Simulation summary

| Crystal | Symmetry | Case | Method | Remark | Result | experiment |
|---|---|---|---|---|---|---|
| CsVOBrCl3 | P1 | -1% biaxial strain parallel to (100) | N12-SX | - | calculated lowest direct bandgap 2.161 eV | - |
| ordered Mg0.5Zn0.5O | Pmn21 | +0.8% biaxial strain parallel to (001) | r2SCAN+D4 | - | calculated lowest direct bandgap 2.328 eV | Mg0.5Zn0.5O (alloy, P63mc): band gap 4.5 eV (film) |
| RbHS | P21/m | +0.75% biaxial strain in the (010) plane | DFT-LDA | - | calculated lowest direct bandgap 2.926 eV | - |
| AuAlTe2 (gold aluminum telluride) | I-42d | - | HSE06 hybrid DFT | - | calculated lowest direct bandgap 1.123 eV | - |
| beryllium oxide (BeO) | P42/mnm | +2% strain along the [110] axis, no transverse cell relaxation | r2SCAN meta-GGA | - | calculated lowest direct bandgap 7.924 eV | unstrained BeO (P63mc): band gap 10.6 eV |
| Cs2PbF6 (cesium lead fluoride) | P-3m1 | external pressure of 6 GPa | r2SCAN+rVV10 | - | calculated lowest direct bandgap 4.542 eV | - |
| HgZn3S3Te | P3m1 | - | HSE06 hybrid DFT | doubtful: the run may have ended in a false, metastable or unconverged electronic or spin state | calculated lowest direct bandgap 0.339 eV | - |
| CaAuF5 (calcium gold fluoride) | P-1 | biaxially strained by +1% in the (001) plane, cell otherwise fixed | HSE06 hybrid DFT | - | calculated lowest direct bandgap 4.567 eV | - |
| K2NiF4-type Ca2SiO4 | I4/mmm | - | HSE06 hybrid DFT | - | calculated lowest direct bandgap 6.957 eV | - |
| barium dititanate (BaTi2O5) | Pmmn | - | evGW@r2SCAN | - | calculated lowest direct bandgap 6.565 eV | - |
| NaLiZnSe2 (sodium lithium zinc selenide) | P3m1 | - | DSH | - | calculated lowest direct bandgap 2.827 eV | - |
| B2NP | P-4m2 | external pressure of 4 GPa | DD-RSH-CAM | - | calculated lowest direct bandgap 2.204 eV | - |
| Rb2CuAgZn2Se4 | C2/m | -2.4% strain along the [100] axis, no transverse cell relaxation | HSE06 hybrid DFT | - | calculated lowest direct bandgap 2.840 eV | - |
| ordered Mg0.4Cd0.6Se | R-3m | [1-100], [11-20] shear strain component = +5.4% | HSE06 hybrid DFT | - | calculated lowest direct bandgap 1.394 eV; E(ε) − E(0) 7.474 meV/atom; shear stress τ 2.012 GPa | - |
| barium nickelate (BaNiO3) | P63mc | - | HSEsol | - | calculated lowest direct bandgap 3.228 eV | - |
| ZnAsP | Cm | keeping the HgAsP lattice | HISS | - | calculated lowest direct bandgap 0.649 eV | - |